Computed values

Crystal	Space group	Case	Theory	Remark	Result	measured
rhombohedral magnesium germanium nitride	R-3m	-	PBE	-	crystal density 3.640 g/cm3; mean nearest-neighbor separation 1.839 Å; cell length a 3.450 Å; cell parameter along the c axis 16.59 Å; mean bond length between the Ge site and its 2 nearest neighbours 1.699 Å	MgGeN2 (Pna21): density 4.41 g/cm³ (X-ray density, X-ray powder diffraction)
hexagonal BaLi₂	P6/mmm	in the BaAu₂ lattice	PBE+D3	-	average DOS within approximately ±0.2 eV of the Fermi level 0.669 states/eV per atom; average band velocity magnitude at E_F 4.281 10⁵ m/s	-
SnSeTe	-	sheet	PET-OMat-S (machine-learned potential)	without LO-TO splitting	highest phonon wavenumber at q = 0 (without LO–TO splitting) 205 cm⁻¹	-
NbSSe	-	sheet, biaxial strain ε_∥ = +3%	AM05	-	average DOS within approximately ±0.2 eV of the Fermi level 1.005 states/eV per atom; ΔE vs. the undeformed cell 24.35 meV atom⁻¹; average in-plane stress (tensile positive) 3.655 N/m	-
W2GeSi3	Amm2	+2% uniaxial strain along [100]	PBE	-	ΔE vs. the undeformed cell 6.940 meV atom⁻¹; uniaxial tensile stress (negative in compression) 7.817 GPa	-
GeSi2N4	Pm	-3% uniaxial strain along [001]	PBE	doubtful	ΔE vs. the undeformed cell 8.303 meV atom⁻¹	-
tetragonal W₂Hf₃C₅	I-4m2	-	LDA	-	formation enthalpy -0.01 eV atom⁻¹	-
hexagonal CrTaS₄	P-6m2	+3% (0001) biaxial strain	rev-vdW-DF2	-	cell length a 3.287 Å; cell parameter along the c axis 11.91 Å; crystal density 5.378 g/cm3; mean nearest-neighbor separation 2.415 Å; minimum first-shell distance around Cr 2.360 Å; longest center-to-vertex distance in the Cr coordination polyhedron 2.360 Å	-
GeSi2O6	C222	on the lattice of SnSi2O6	PBE0@PBE	-	computed E_g^dir 6.225 eV	-
trigonal ordered Ge₀.₂₅Si₀.₇₅	P3m1	-	GFN1-xTB (tight binding)	-	computed bandgap energy 0.40 eV	-
wurtzite indium arsenide	-	-	HSE06	-	computed bandgap energy 0.22 eV	InAs (wurtzite, P63mc): band gap 0.44 eV (nanostructure, 300 K, polarized photocurrent spectroscopy)
orthorhombic CuSn₃O₄	Pmm2	-	r2SCAN+D3(BJ)	-	formation enthalpy -1.15 eV atom⁻¹	-
trigonal In₃NPAs	P3m1	-	PBEsol	doubtful: it includes the strain energy of another functional's geometry	formation enthalpy 0.03 eV atom⁻¹	-
bismuth-II	-	-	SevenNet-l3i5 (machine-learned potential)	-	V/N 34.1 Å^3/atom	Bi (R-3m): volume 35.39 Å³/atom (diffraction)
GaGe₂SbS₅	-	sheet	HSE06@PBE	-	computed bandgap energy 0.90 eV	-
In2PBr	R3m	-	LDA	-	CBM effective mass 0.22 m_0	-
orthorhombic SrFe₂ZrO₆	Imm2	ε_biax = +1% in the (001) plane, all other strains zero	MACE-MPA-0 (machine-learned potential)	-	ΔE vs. the undeformed cell 2.180 meV atom⁻¹; average in-plane stress (tensile positive) 2.859 GPa	-
Ca4P2O	I4/mmm	-	PBEsol	-	V/N 21.1 Å^3/atom	-
hexagonal-diamond germanium	P6₃/mmc	-	PBE	-	V/N 23.8 Å^3/atom	Ge (Fd-3m): volume 22.63 Å³/atom (diffraction)
cubic strontium stannate	Pm-3m	in the SrRuO₃ lattice	PBEsol	-	mean nearest-neighbor separation 2.118 Å; mean bond length between the Sn site and its 6 nearest neighbours 1.956 Å	-
hexagonal YSeH	P-6m2	+1.2% [11-20] uniaxial strain	HSE06@PBE	-	computed E_g^dir 2.750 eV	-
tetragonal titanium disulfide	P4₂/nmc	-	r2SCAN	-	crystal density 3.387 g/cm3; mean nearest-neighbor separation 2.400 Å; cell length a 4.211 Å; cell parameter along the c axis 6.192 Å; mean bond length between the S site and its 2 nearest neighbours 2.400 Å	TiS2 (hexagonal, P-3m1): density 3.22 g/cm³
monoclinic AlBP₂	C2/m	[010] axis strained by +2%, remaining dimensions unchanged	rev-vdW-DF2	-	average DOS within approximately ±0.4 eV of the Fermi level 0.083 states/eV per atom; ΔE vs. the undeformed cell 4.454 meV atom⁻¹; uniaxial tensile stress (negative in compression) 4.662 GPa	-
tetragonal ordered CdS₀.₅Se₀.₅	P-4m2	-	PBEsol	-	V/N 26.5 Å^3/atom	-